Simulation summary

With PET-OMAD-S+D3(BJ) (machine-learned potential), we obtain for AlO (aluminum monoxide) in #44 (-2% biaxial strain in the (010) plane) a volume of 14.1 Å³ per atom.
Calculations on Pd<sub>2</sub>Ni in #139 (spins alternating (101) planes) with HSE06 hybrid DFT (remark: doubtful: it includes the strain energy of another functional's geometry) yield an energy relative to the ferromagnetic start of 39.76 meV per Ni atom.
Calculations on NbO2 in Fm-3m with PET-OMat-S (machine-learned potential) yield a volume of 10.7 Å³ per atom. In the lab, NbO2 (I41/a) shows a volume of 11.59 Å³/atom (diffraction).
Calculations on In5P2As3 in I-4m2 (-0.8% biaxial strain in the (110) plane) with SOGGA11 yield a volume of 27.7 Å³ per atom.